Simulation summary

hexagonal zinc telluride (No. 186), at 2 GPa by Stillinger-Weber (force field) → cell volume per atom 27.4 Å3/atom; vs measured: ZnTe (P63mc) at ambient pressure: volume = 27.59 Å³/atom (diffraction)